First-principles data

Compound; Symmetry; System; measured; Functional; Remark; Result
tetragonal ordered AlP0.5As0.25Sb0.25; I-4; -; -; PBEsol; -; volume 23.0 Å³ per atom
rhombohedral lithium indium sulfide; R-3m; -; LiInS2 (Pna21): thermal conductivity 0.076 W/(cm K), thermal conductivity 7.6 W/(m K) (along c, 300 K); PBEsol; -; "lowest optical phonon at the zone centre (negative if imaginary) 147.3 cm⁻¹; mean electronic relative permittivity 6.867; mean lattice thermal conductivity at 300 K 2.016 W/(m K); lattice thermal conductivity across the c axis at 300 K 2.461 W/(m K); lattice thermal conductivity along the c axis at 300 K 1.125 W/(m K); mean lattice thermal conductivity at 300 K with a single isotope of each element 2.021 W/(m K)"
cubic Nb2CrCu; Fm-3m; -; -; r2SCAN; without LO-TO splitting; highest zone-center phonon 248 cm⁻¹
tetragonal CdIn2SiN4; I-42m; at 10 GPa; -; HSE06; -; "lattice constant a 4.833 Å; lattice constant c 8.767 Å; density 6.912 g/cm³; mean distance to the nearest neighbour 1.888 Å; shortest distance from N to its first shell of neighbours 1.732 Å; longest distance from N to its first shell of neighbours 1.732 Å"
tetragonal BeMgSe2; I-42d; -; -; HSE06; -; calculated smallest direct gap 3.675 eV
rhombohedral Be2Cd2HgTe5; R3m; -; -; PBEsol; without LO-TO splitting; highest zone-center phonon 480 cm⁻¹
trigonal AuAgCl6; P312; -; -; PBEsol; -; "elastic constant C44 9.60 GPa; Poisson's ratio (Hill average) 0.354; longitudinal speed of sound in a polycrystal 3.176 km/s; transverse speed of sound in a polycrystal 1.510 km/s; elastic Debye temperature 178.5 K"
tetragonal LiCuAl2Se4; I-42m; -; -; PBEsol; -; electron effective mass 0.18 electron masses
V2Ir3Ga; P4/mmm; -; -; SevenNet-l3i5 (machine-learned potential); without LO-TO splitting; highest zone-center phonon 272 cm⁻¹
IrZnGa; P-62m; -; -; PET-OMat-S (machine-learned potential); -; lowest optical phonon at the zone centre (negative if imaginary) 67.08 cm⁻¹
orthorhombic LaYMn2Co2As4; C222; on the lattice of LaYMn2Co2P4; -; r2SCAN; -; lowest optical phonon at the zone centre (negative if imaginary) 51.87 cm⁻¹
hexagonal Ta2IrAl3; P63/mmc; -; -; HSEsol+SOC; -; calculated band gap 0.00 eV
monoclinic ordered InSbTe0.5Se2.5; Pm; -; -; rVV10; -; "highest zone-centre vibration of the computed cell 182.4 cm⁻¹; energy of mixing from InSbTe3 and InSbSe3 in the R3m structure 15.32 meV/atom; hole mass (harmonic mean over directions) 0.347 m_e"
trigonal SrRuTeO6; P312; at 20 GPa; -; PBEsol+DMFT; -; calculated band gap 0.56 eV
monoclinic ordered W0.375Mo0.625; C2; on the lattice of Ta3Mo5; -; AM05; -; density of states within about 0.2 eV of the Fermi level 0.568 states/eV per atom
rhombohedral Hf2C; R-3m; -; -; LDA; -; volume 15.6 Å³ per atom
trigonal NaCaLaBr6; P3; -; -; vdW-DF; -; volume 29.6 Å³ per atom
tetragonal YAuZnAl2; I4mm; -; -; r2SCAN; -; density of states within about 0.2 eV of the Fermi level 0.347 states/eV per atom
MgYAuGa; F-43m; -; -; PET-OMat-S (machine-learned potential); -; lowest optical phonon at the zone centre (negative if imaginary) 76.06 cm⁻¹
Ga3Al2As3P2; Cm; +1.5% shear strain between [001] and [010]; -; HSE06; -; "calculated smallest direct gap 2.155 eV; energy relative to the unstrained cell 0.959 meV/atom; shear stress 0.935 GPa"
monoclinic ordered Ba1.5Sr0.5Ag2Se3; Cm; -0.5% biaxial strain in the (100) plane; -; r2SCAN; -; calculated band gap 1.51 eV
tetragonal CsLiSe; P4/nmm; -; -; r2SCAN; -; static dielectric constant 8.7
rhombohedral ordered In0.375Ga0.375Al0.25As; R3m; -; -; r2SCAN; -; volume 24.9 Å³ per atom
LiSO3F; C2/m; +0.75% biaxial strain in the (001) plane; unstrained LiSO3F (C2/m): volume 13.50 Å³/atom (diffraction); r²SCAN+D3(BJ); -; volume 12.4 Å³ per atom